DFT results

crystal & symmetry & functional & remark & energy of formation [eV per atom] & lab value \\
\hline
CuInSiSe$_{4}$ & I-4 & AM05 & - & -0.40 & - \\
TiRu$_{3}$ & Pm-3m & rSCAN & - & -0.21 & - \\
La2YTl3S3TeSe2 & P1 & MACE-MPA-0 (machine-learned potential) & - & -1.43 & - \\
Hg$_{3}$Zn$_{2}$Te$_{5}$ & I-4m2 & DFT-PBEsol & - & -0.23 & - \\
TiCu$_{2}$Al & P6$_{3}$/mmc & DFT-r2SCAN & - & -0.29 & - \\
ZrPtZn & P-62m & BLYP & doubtful: it includes the strain energy of another functional's geometry & -0.85 & - \\
MoPt & Pmma & MS-PBEl & doubtful: it includes the strain energy of another functional's geometry & -0.41 & - \\
MgSc$_{2}$Zr & P4mm & WC & - & 0.01 & - \\
Al3In3P4As2 & P3m1 & r²SCAN-L & - & -0.48 & - \\
CsLi$_{2}$Sb & Fm-3m & DFT-PBEsol & - & -0.37 & - \\
HfIrCuAl & F-43m & RPA@r²SCAN & - & -0.67 & - \\
W$_{2}$V$_{2}$CN$_{3}$ & Cmmm & DFT-PBEsol & - & -0.47 & - \\
cubic Ti$_{3}$Sb & - & r²SCAN+SOC & - & -0.43 & - \\
SrMgZn$_{2}$Al$_{2}$ & P-3m1 & PBEsol+D3(BJ) & - & -0.17 & - \\
Ca2Y2AgAuSe2Te4 & Amm2 & DFT-r2SCAN & - & -1.42 & - \\
NaAgF$_{4}$ & I4/mcm & r²SCAN+D3(BJ) & - & -1.90 & - \\
V3GaN & Cmcm & DFT (LDA) & doubtful: it includes the strain energy of another functional's geometry & -0.87 & - \\
Ti$_{2}$Cu$_{4}$Ni$_{2}$B & I4/mmm & DFT-r2SCAN & - & -0.01 & - \\
Sb$_{3}$GaN$_{2}$As$_{2}$ & Amm2 & vdW-DF2 & - & 0.41 & - \\
Cs$_{3}$NaAu$_{4}$ & Pm-3m & r²SCAN-L & - & -0.28 & - \\
Heusler VNi$_{2}$Sn & - & rMS-RPBEl & - & -0.18 & - \\
HfTiGa2 & P4/mmm & DFT-HSE06 & doubtful: it includes the strain energy of another functional's geometry & -0.48 & - \\
BaNi$_{2}$Cd & R-3m & DFT-HSE06 & - & -0.03 & - \\
luzonite Cu$_{3}$AsS$_{4}$ & - & SCAN+rVV10 & doubtful: it includes the strain energy of another functional's geometry & -0.33 & Cu3AsS4 (Pmn21): formation enthalpy -172.2 kJ/mol (powder, 298 K, EMF) \\